Calculations on intermetallic TaCu (R-3m, rhombohedral) with GGA-PBEsol yield a density of 13.48 g/cm³, a mean distance to the nearest neighbour of 2.760 Å, a lattice constant a of 2.760 Å, a lattice constant c of 13.70 Å and a mean distance from the Ta site to its 12 nearest neighbours of 2.772 Å.
With vdW-DF-cx, we obtain for PdAuAg6 (P4/mmm) a volume of 16.7 Å³ per atom.
Calculations on Ge5Si3 (P3m1, trigonal) (uniaxial [11-20] strain of -2.4%, laterally clamped) with PBEsol0 yield a computed band gap of 1.20 eV.
Calculations on Co2GeSi (Pmn21, orthorhombic) with GGA-PBEsol yield a density of 7.590 g/cm³, a mean distance to the nearest neighbour of 2.285 Å, a lattice constant a of 2.961 Å, a lattice constant b of 5.386 Å, a lattice constant c of 5.997 Å and a mean distance from the Co site to its 10 nearest neighbours of 2.516 Å.
Calculations on Sc3GaN4 (scandium gallium nitride) (R-3m, rhombohedral) (ε_[11-20] = +2.25%, uniaxial) with PET-OMat-S+D3(BJ) (machine-learned potential) yield a volume of 10.9 Å³ per atom.
Calculations on HfZrTi2Se8 (hafnium zirconium titanium selenide) (Cmm2, orthorhombic) with GGA-PBE yield a density of 5.532 g/cm³, a mean distance to the nearest neighbour of 2.522 Å, a lattice constant a of 8.982 Å, a lattice constant b of 8.985 Å, a lattice constant c of 7.419 Å and a mean distance from the Se site to its 3 nearest neighbours of 2.620 Å.
With GGA-PBE, we obtain for AlMoCo6 (P4/mmm) a density of states within about 0.2 eV of the Fermi level of 1.157 states/eV per atom, a spin polarisation near the Fermi level of -23.41 % and a largest spin moment on one atom of 0.498 μB.
With r2SCAN+rVV10, we obtain for PbSnSe2 (lead tin selenide) (R-3m, rhombohedral) (ε_[11-20] = +3.6%, uniaxial) a volume of 28.2 Å³ per atom.
With GGA-PBEsol, we obtain for TlGaTe2 (R-3m) a volume of 28.0 Å³ per atom. As measured, TlGaTe2 (I4/mcm) has a volume of 30.48 Å³/atom (diffraction).
With r2SCAN+D3(BJ), we obtain for RuO4 (ruthenium tetroxide) (C2/c, monoclinic) (at p = 6 GPa) a longest distance from O to its first shell of neighbours of 1.685 Å and a change in volume of -17.00 %.
Calculations on AlBa2NbO6 (aluminum barium niobium oxide) (P4/mmm, tetragonal) with r²SCAN yield a formation energy of -3.17 eV per atom.
With HSE06@PBE, we obtain for NaLiTaNbO6 (R3, rhombohedral) (-0.75% (0001) biaxial strain) a computed smallest direct gap of 5.120 eV.
Calculations on B1 indium nitride (+2.4% (001) biaxial strain) with LDA+SOC (remark: doubtful) yield a density of states within about 0.2 eV of the Fermi level of 0.023 states/eV per atom.
Calculations on PbZrO3 (P4mm) (+3.6% biaxial strain in the (100) plane) with rVV10 yield an energy relative to the unstrained cell of 23.17 meV/atom and a mean in-plane stress, positive in tension of 6.250 GPa.
With DFT-LDA, we obtain for Ba2YTaO6 (barium yttrium tantalate) (P4/mmm, tetragonal) a mean electron effective mass of 0.57 electron masses.
Calculations on Sc3CoC4 (Immm) (+3% biaxial strain in the (001) plane) with GGA-PBEsol yield a lattice constant a of 3.509 Å, a lattice constant b of 4.419 Å, a lattice constant c of 11.65 Å, a density of 4.446 g/cm³, a mean distance to the nearest neighbour of 1.870 Å and a shortest distance from Co to its first shell of neighbours of 2.055 Å. Experiment gives Sc3CoC4 (high-temperature orthorhombic, Immm) a = 3.395, b = 4.375, c = 11.997 Å (single crystal, 300 K, single-crystal X-ray diffraction, on the paper's own axes).
With DFT-LDA, we obtain for CaCO3 (calcium carbonate) (Pnma, orthorhombic) (remark: doubtful: it includes the strain energy of another functional's geometry) a formation energy of -2.50 eV per atom. Experiment gives CaCO3 (Pnma) a formation enthalpy of -1207 kJ/mol, or -2.502 eV/atom (orthorhombic).
With GGA-PBEsol, we obtain for KNaTiO3 (potassium sodium titanium oxide) (C2/c, monoclinic) (ε_[010] = -1.5%, uniaxial) a volume of 14.1 Å³ per atom.
Calculations on CdHg2Zn3S6 (cadmium mercury zinc sulfide) (Cm, monoclinic) with SevenNet-l3i5+D3(BJ) (machine-learned potential) yield a shear modulus (Hill average) of 17.98 GPa, a Young's modulus (Hill average) of 49.33 GPa, a Poisson's ratio (Hill average) of 0.372, a longitudinal speed of sound in a polycrystal of 3.987 km/s, a transverse speed of sound in a polycrystal of 1.799 km/s and an elastic Debye temperature of 214.0 K.
Calculations on InGaAl2Se6 (indium gallium aluminum selenide) (R3, rhombohedral) (applied [0001]–[1-100] shear of +2.25%) with GGA-PBEsol yield a computed band gap of 0.21 eV.
With GGA-PBE, we obtain for HfWSiPd (Pmmm) (at 10 GPa) (remark: without LO-TO splitting) a highest zone-center phonon frequency of 298 cm⁻¹.
Calculations on ScBi2FeO6 (scandium bismuth iron oxide) (R3, rhombohedral) (ε_[0001] = -0.75%, uniaxial) with SCAN (remark: not the ground state) yield a net magnetic moment of 0.50 μB per atom.
Calculations on RbCaBr2I (Pmma, orthorhombic) with MACE-MPA-0 (machine-learned potential) yield a volume of 40.9 Å³ per atom.
Calculations on YScSi2O7 (C2, monoclinic) (in the unit cell of YLuSi2O7) with GGA-PBE yield a computed smallest direct gap of 4.705 eV.
Calculations on MnP-type palladium monosilicide (+1.5% (001) biaxial strain) with SCAN yield a computed band gap of 0.00 eV. Experiment gives unstrained PdSi (B31, Pnma) a band gap of 0 eV (a metal, no gap).
Calculations on LaLuSc2O6 (lanthanum lutetium scandium oxide) (P4/mmm, tetragonal) with r²SCAN yield a mean electron effective mass of 0.66 electron masses.
With GGA-PBEsol, we obtain for a sheet of TaS2 a work function of 5.12 eV.
Calculations on L12 Ni3Ge (Pm-3m, cubic) with GGA-PBEsol yield a mean Fermi velocity of 1.633 10⁵ m/s.
With r²SCAN, we obtain for Ru4Cu3Al3 (C2/m) (+1.5% biaxial strain in the (001) plane) a lattice constant a of 15.13 Å, a lattice constant b of 3.018 Å, a lattice constant c of 5.851 Å, a density of 8.585 g/cm³, a mean distance to the nearest neighbour of 2.520 Å and a shortest distance from Al to its first shell of neighbours of 2.528 Å.
Calculations on AlB7N6P2 (Cm) with PBE+D3(BJ) yield a shortest distance from Al to its first shell of neighbours of 1.705 Å and a longest distance from Al to its first shell of neighbours of 1.747 Å.
Calculations on Al3Ga2N3Sb2 (R3m, rhombohedral) with GGA-PBE yield a computed band gap of 0.00 eV.
Calculations on CdS (P63/mmc) with PW91 (remark: doubtful: it includes the strain energy of another functional's geometry) yield an energy relative to the wurtzite structure of 175.3 meV/atom.